We ran r2SCAN on Nb2Pt in #140 and found that its volume is 17.7 Å³ per atom.
When MgAg2SnS4 in #23 is calculated with r2SCAN, the volume is 23.2 Å³ per atom.
We ran r2SCAN on Sc3SbIn2F14 in #44 (at 20 GPa) and found that its volume is 12.7 Å³ per atom.
We ran MACE-MPA-0+D3(BJ) (machine-learned potential) on Cu2CdGeTe4 in #82 and found that its volume is 28.5 Å³ per atom.
We ran LDA on hafnium(IV) sulfide in #194 and found that its volume is 20.5 Å³ per atom.
When CoRhAg14 in #65 is calculated with PET-OMat-S (machine-learned potential), the volume is 17.2 Å³ per atom.
When Ag3Cu3Sn2 in R3m is calculated with PBEsol, the volume is 16.1 Å³ per atom.
We ran SevenNet-0 (machine-learned potential) on Sc4AuNi2Zn in #166 and found that its volume is 17.5 Å³ per atom.
When Ba3MnSb2O6 in #164 (at 6 GPa) is calculated with PET-OMat-S (machine-learned potential), the volume is 17.0 Å³ per atom.
When Ti5Co3 in #123 is calculated with PBEsol, the volume is 13.4 Å³ per atom.
When HfZrTi6Mn4 in I4/mmm (at 20 GPa) is calculated with r2SCAN, the volume is 13.7 Å³ per atom.
When TiV4Nb in #216 is calculated with HSEsol, the volume is 14.3 Å³ per atom.
We ran PBEsol on Zr2TiPd2Si3 in #36 and found that its volume is 15.9 Å³ per atom.
We ran PET-OMAD-S (machine-learned potential) on CdZn2BiSb in P-3m1 (-1% biaxial strain in the (0001) plane) and found that its volume is 24.1 Å³ per atom.
When Ca8Bi3SbO2 in #38 is calculated with r2SCAN, the volume is 26.4 Å³ per atom.
We ran r2SCAN on HgGaSbSe in R3m and found that its volume is 29.2 Å³ per atom.
When HfMo3N2 in P4mm is calculated with PBEsol, the volume is 12.3 Å³ per atom.
When GeS2 in P41212 is calculated with HSE06, the volume is 24.3 Å³ per atom. As measured, GeS2 (I-42d) has a volume of 22.88 Å³/atom (diffraction).
When YRh2P2 in #129 is calculated with PBEsol, the volume is 15.5 Å³ per atom.
When Ba3SrGe2O6 in P-3m1 (-2% biaxial strain in the (10-10) plane) is calculated with HSE06, the volume is 18.4 Å³ per atom.
When PbSi4C3Ge2 in #44 is calculated with rev-vdW-DF2, the volume is 16.3 Å³ per atom.
When Ga3AlN4 in #156 is calculated with PET-MAD-S 1.6 (machine-learned potential), the volume is 11.1 Å³ per atom.
We ran BEEF-vdW on oxovanadium(V) phosphate in #129 (started as P4/n) and found that its volume is 12.7 Å³ per atom. Experiment gives VPO5 (Pnma) a volume of 11.87 Å³/atom (diffraction).
When Hf4MoN4 in #87 is calculated with PET-MAD-S 1.6 (machine-learned potential), the volume is 12.4 Å³ per atom.
We ran PET-OMat-S (machine-learned potential) on Ag2CoSiTe4 in #121 and found that its volume is 29.6 Å³ per atom.
We ran r2SCAN+rVV10 on Ba2BiBr in #166 and found that its volume is 42.3 Å³ per atom.
We ran LDA on ZrPt2Si2 in I4/mmm and found that its volume is 15.5 Å³ per atom.
When W2Si in #162 (+1% biaxial strain in the (0001) plane) is calculated with r2SCAN, the volume is 17.8 Å³ per atom.
When BaGaSiF in #129 is calculated with LDA, the volume is 20.5 Å³ per atom.
We ran HSE06 on Ba3La6CoRu2 in #162 and found that its volume is 38.8 Å³ per atom.
When Pb5SnSe3S3 in #123 is calculated with r2SCAN, the volume is 27.8 Å³ per atom.
We ran PBEsol on Si3Sb4 in P-43m and found that its volume is 27.3 Å³ per atom.